First-principles data

crystal, space group, system, functional, remark, result, experiment
B5Bi2As2Sb, No. 160, -, r2SCAN, doubtful, conduction-band effective mass 0.30 m0, -
MgSc2GeO6, No. 164, "(0001)-plane biaxial strain: +1.6%, cell clamped out of plane", PBEsol, -, elastic strain energy 5.107 meV per atom; mean in-plane stress σ_∥ (positive = tensile) 4.683 GPa, -
RuPt, No. 123, -, v2-sregTM, -, average DOS within approximately ±0.2 eV of the Fermi level 1.406 states/eV per atom; ⟨v_F⟩ 4.827 10⁵ m/s, -
KB3S5, No. 1, uniaxially strained by -2.4% along [010], MACE-MPA-0 (machine-learned potential), -, volume 21.4 A^3/atom, -
Na2TiF6, No. 162, -, rMS-RPBEl, -, calculated band gap 5.18 eV, -
TiMoS2Te2, No. 156, applied [11-20]–[0001] shear of +1.5%, rVV10, -, average DOS within approximately ±0.2 eV of the Fermi level 0.404 states/eV per atom; elastic strain energy 0.124 meV per atom; τ 0.108 GPa, -
InAl2AsP2, No. 156, -, LDA, without LO-TO splitting, highest-frequency Γ mode without LO–TO splitting 438 1/cm, -
TiHfCN, No. 119, -, WC, -, average DOS within approximately ±0.2 eV of the Fermi level 0.297 states/eV per atom, -
Y2AlN3, No. 71, +1.6% equibiaxial strain in (010), PBEsol, -, elastic strain energy 7.272 meV per atom; mean in-plane stress σ_∥ (positive = tensile) 5.598 GPa, -
Na2GeN2, No. 139, -, r2SCAN, doubtful, static dielectric constant 7.8, -
HfAg3S4, No. 215, -, PET-OMat-S (machine-learned potential), -, frequency of the lowest Γ-point optical mode (negative values denote imaginary frequencies) 42.88 1/cm, -
Ti3ZnO, No. 194, -, HSE06, -, ΔE_f -1.13 eV atom⁻¹, -
RbCdIrBr4Cl2, No. 5, -, PBEsol, -, direction-averaged optical dielectric constant 3.593; zero-frequency electronic refractive index (directional average) 1.895, -
Sn2PtS6, No. 12, -, rev-vdW-DF2, doubtful, conduction-band effective mass 0.42 m0, -
LiFeF6, No. 148, -, LDA+U, doubtful: it relaxed to a cell whose proportions differ from the given one's by over 8%, maximum local spin moment 2.641 μ_B, -
Ba3Sc2Cu2O5S2, No. 139, uniaxially strained by -2.25% along [001], vdW-DF-C09, -, calculated band gap 1.87 eV, "unstrained Ba3Sc2Cu2O5S2 (I4/mmm): band gap 3.24 eV (powder, diffuse reflectance)"
Mo2Se3Te, P-6m2, -, SCAN+rVV10, -, ΔE_f -0.57 eV atom⁻¹, -
karelianite (V2O3), -, "(10-10)-plane biaxial strain: -3%, cell clamped out of plane", r2SCAN, doubtful, elastic strain energy 27.68 meV per atom; mean in-plane stress σ_∥ (positive = tensile) -16.31 GPa, -
Au8Al, No. 139, -, SevenNet-l3i5 (machine-learned potential), -, volume 17.7 A^3/atom, -
Lu2S3, No. 15, -, HISS+SOC, -, calculated band gap 3.02 eV, "Lu2S3 (R-3c): band gap 3.44 eV (295 K, optical absorption edge)"
chalcopyrite CuGaSe2, -, pressure: 2 GPa, HSE06, -, calculated minimum direct band gap 1.468 eV, "CuGaSe2 (chalcopyrite, I-42d) at ambient pressure: band gap 1.7 eV (298 K)"
CoNiSn4, No. 166, -, PET-OMat-S (machine-learned potential), without LO-TO splitting, highest-frequency Γ mode without LO–TO splitting 181 1/cm, -
NbBS, No. 166, -, rVV10, without LO-TO splitting, highest-frequency Γ mode without LO–TO splitting 670 1/cm, -
Ba2ScBiO6, No. 148, -, MACE-MPA-0 (machine-learned potential), -, volume 15.3 A^3/atom, -
GaAl2P2As, No. 119, -, PBEsol, -, direction-averaged hole mass m_h (harmonic mean) 0.257 m0; Hill-averaged shear modulus G_H 45.54 GPa; Young's modulus (Voigt–Reuss–Hill average) 115.0 GPa; c11 150.7 GPa; c12 31.73 GPa, -
HfSb2, No. 129, applied [110]–[001] shear of +4.5%, r2SCAN, -, frequency of the lowest Γ-point optical mode (negative values denote imaginary frequencies) 58.13 1/cm, -
Sr2ZnO3, No. 44, -, SevenNet-l3i5+D3(BJ) (machine-learned potential), doubtful, Hill-averaged shear modulus G_H 48.34 GPa; Young's modulus (Voigt–Reuss–Hill average) 123.2 GPa; isotropic Poisson ratio (VRH) 0.274; v_L (polycrystal) 5.375 km/s; isotropic aggregate V_S 3.000 km/s; θ_D^el 404.4 K, -
Si2Ge3C, No. 44, pressure: 20 GPa, GFN1-xTB (tight binding), -, volume 16.7 A^3/atom, -
Cd4Mg2Se3STe2, No. 5, -, PBEsol+D3(BJ), doubtful: it includes the strain energy of another functional's geometry, ΔE_f -0.62 eV atom⁻¹, -
Rb2SnCl6, No. 164, -, GW (G₀W₀@HSE06), -, calculated band gap 5.67 eV, "Rb2SnCl6 (Fm-3m): optical gap 4.42 eV (powder, diffuse reflectance)"
Ta7Pt, No. 139, -, MS1, -, volume 17.1 A^3/atom, -
TiNiGe, No. 62, -0.75% equibiaxial strain in (001), HISS, -, volume 13.3 A^3/atom, -